First-principles data

Task: estimate the PBEsol on HSE06 bands+SOC result for TiSi3C4 in Amm2 (+0.75% uniaxial strain along [010]).
Answer: isotropically averaged electron mobility μ_e at 300 K 639.5 cm² V⁻¹ s⁻¹ and μ_n (∥ stress, 300 K) 486.6 cm² V⁻¹ s⁻¹

Q: What does PET-OMAD-S (machine-learned potential) give for VMoPd in P4/nmm?
A: The bulk modulus B_0 is 217 GPa.

Task: estimate the PBEsol+DMFT result for Sc2NbGaC in P4/mmm.
Answer: maximum long-time d-shell magnetic moment in the paramagnetic phase 0.282 μB, largest unscreened (instantaneous) d-shell local moment 1.761 μB and quasiparticle mass enhancement 1/Z 1.160

Task: estimate the PET-OMAD-S (machine-learned potential) result for Mg3BN3 in P4/mmm (sheared by +3.6% between the [110] and [001] axes).
Answer: average lattice thermal conductivity at 300 K 14.65 W m⁻¹ K⁻¹, phonon thermal conductivity perpendicular to the c-axis at 300 K 16.34 W m⁻¹ K⁻¹, c-axis component of the lattice thermal conductivity tensor at 300 K 11.26 W m⁻¹ K⁻¹ and direction-averaged lattice contribution to the thermal conductivity at 300 K with every element isotopically pure 15.23 W m⁻¹ K⁻¹

Task: estimate the DFT (r2SCAN) result for FeMg2 in Cmcm.
Answer: average volume per atom 17.6 Å³/atom

Task: estimate the DFT (r2SCAN) result for Ni6Ge2Si in P-62m (ε_biax = -2% in the (0001) plane).
Answer: N(E) within ~0.2 eV of E_F 0.277 states/eV per atom

Q: What does DFT-PBEsol give for Pt3Au6ZnHg2 in Cmm2?
A: The N(E) within ~0.4 eV of E_F is 0.319 states/eV per atom, the VRH shear modulus G is 30.82 GPa, the Young's modulus (Voigt–Reuss–Hill average) is 87.01 GPa, the highest Γ-point phonon frequency of the simulation cell is 161.8 cm^-1, the ΔH_mix relative to PtAu2Zn (P4mm) and PtAu2Hg (P4mm) is 12.98 meV atom⁻¹ and the polycrystalline Poisson's ratio ν (Hill average) is 0.412.

Q: What does DFT-PBEsol give for Cd2Zn4SeS5 in P1?
A: The average high-frequency dielectric constant is 6.439 and the n_avg (long-wavelength limit, mean over directions) is 2.538.

Q: What does hybrid DFT (HSE06) give for Sc2Cd in Cmcm (lattice fixed to that of Sc2Zn) (remark: without LO-TO splitting)?
A: The ω_max(Γ) is 269 cm^-1.

Task: estimate the r2SCAN+D3(BJ)-ATM result for Sr2ScTaO6 in P4/mmm.
Answer: electron effective mass m* 0.62 mₑ

Task: estimate the hybrid DFT (HSE06) result for Ga2NP in R3m (-3% biaxial strain in the (0001) plane).
Answer: theoretical band gap E_g 0.00 eV

Task: estimate the WC result for In2Ga2AsP3 in R3m (at 1 gigapascals).
Answer: average volume per atom 23.7 Å³/atom

Q: What does DFT (LDA) give for Ag2ScGaSSe3 in P1 (remark: doubtful)?
A: The electron effective mass m* is 0.31 mₑ.

Q: What does BLYP give for Rb2HgSiSe4 in I-42m?
A: The average volume per atom is 33.2 Å³/atom.

Q: What does DFT-PBEsol give for ScPtSn in P6_3mc?
A: The average volume per atom is 19.5 Å³/atom.
As measured, ScPtSn (P-62c) has a volume of 19.13 Å³/atom (diffraction).

Task: estimate the rev-vdW-DF2 result for Rb3TlCl4 in I4/mmm (+3% biaxial strain in (100), no Poisson relaxation).
Answer: theoretical band gap E_g 3.78 eV

Task: estimate the r2SCAN+D3(BJ) result for ZnSnF6 in P312.
Answer: E_f -2.69 eV per atom

Task: estimate the PET-OMat-S+D3(BJ) (machine-learned potential) result for HP1-SiS2 in P2_1/c.
Answer: lowest ω_opt(Γ) (< 0 if imaginary) 79.10 cm^-1

Task: estimate the DFT-PBEsol result for TiTa2Mo in P4/mmm.
Answer: ρ(300 K) 28.6 micro-ohm cm

Task: estimate the DFT-PBEsol result for In4BiSb3 in I4mm (at 1.5 gigapascals).
Answer: lowest ω_opt(Γ) (< 0 if imaginary) 33.82 cm^-1

Q: What does DFT (r2SCAN) give for InGa2As2Sb in P3m1?
A: The a is 4.214 angstrom, the cell length c is 10.44 angstrom, the crystallographic density D_x is 5.440 g cm⁻³ and the average nearest-neighbor distance is 2.548 angstrom.

Task: estimate the DFT (r2SCAN) result for KNa2BiBr6 in R3.
Answer: a 7.563 angstrom, cell length c 20.52 angstrom, crystallographic density D_x 3.790 g cm⁻³ and average nearest-neighbor distance 2.926 angstrom

Task: estimate the DFT (r2SCAN) result for Li4Sr3SnGeN6 in Cm.
Answer: highest Γ-point phonon frequency of the simulation cell 735.4 cm^-1

Task: estimate the DFT (r2SCAN) result for YMoPb in P4/nmm.
Answer: crystallographic density D_x 9.366 g cm⁻³, average nearest-neighbor distance 2.943 angstrom, a 4.143 angstrom, cell length c 8.101 angstrom and mean distance d_avg of the 9 nearest atoms from the Pb site 2.998 angstrom